DFT results

## TiSiO4 [P21/c]
r²SCAN results
volume: 9.0 Å³ per atom

## Ni2Pt3Co [#65]
PBEsol results
volume: 12.9 Å³ per atom

## TiNi4 [I4/m]
vdW-DF3-opt2 results
volume: 11.3 Å³ per atom

## Si4AsN3O2 [#1]
LDA results
volume: 13.2 Å³ per atom

## Pb2La5O12 [#12]
PBEsol results
volume: 16.1 Å³ per atom

## AuNb2 [#129]
r²SCAN results
volume: 17.8 Å³ per atom

## PbCdSn2S4 [C2/m]
PET-MAD-S 1.6 (machine-learned potential) results
volume: 24.4 Å³ per atom

## double perovskite WCoSr2O6 [#87]
r²SCAN results
remark: not the ground state
volume: 12.3 Å³ per atom
experiment: WCoSr2O6 (P21/c): volume 12.39 Å³/atom (diffraction)

## Pd5Ir4 [#139]
HSEsol results
volume: 14.0 Å³ per atom

## Ni3Sn2Sb2 [Cm]
r²SCAN results
volume: 18.1 Å³ per atom

## Cs3RbBr4F4 [Amm2]
PBEsol results
volume: 29.1 Å³ per atom

## CrRu8 [I4/mmm]
MACE-MPA-0 (machine-learned potential) results
volume: 13.8 Å³ per atom

## RbCO [Fmmm]
HSE06 results
volume: 19.0 Å³ per atom

## Mo2O2Br3Cl5 [#1]
rev-vdW-DF2 results
volume: 24.1 Å³ per atom

## CaMnF6 [Fm-3m]
r²SCAN results
volume: 16.6 Å³ per atom

## AgAuB2O4 [C2]
BLYP+D3(BJ) results
remark: doubtful: it relaxed to a cell whose proportions differ from the given one's by over 8%
volume: 12.6 Å³ per atom

## CuPb2O3 [#71]
r²SCAN results
volume: 15.1 Å³ per atom

## AlNb12Si5C6 [#189]
MS0 results
volume: 13.9 Å³ per atom

## RhCo3Mg2Ca4 [#5]
HISS results
remark: doubtful
volume: 23.8 Å³ per atom

## Au3BaSi [#129]
PBEsol results
volume: 22.3 Å³ per atom

## Co3Ir3WTa [#38]
MACE-MPA-0 (machine-learned potential) results
volume: 13.6 Å³ per atom

## AlN [Fm-3m]
PET-OMAD-S (machine-learned potential) results
volume: 8.3 Å³ per atom
experiment: AlN (P63mc): volume 10.43 Å³/atom (diffraction)

## AgTlI2 [I4/mcm]
PBEsol results
volume: 31.9 Å³ per atom
experiment: volume 33.30 Å³/atom (diffraction)

## Pb4CaTe4Se [#87]
GFN1-xTB (tight binding) results
volume: 28.5 Å³ per atom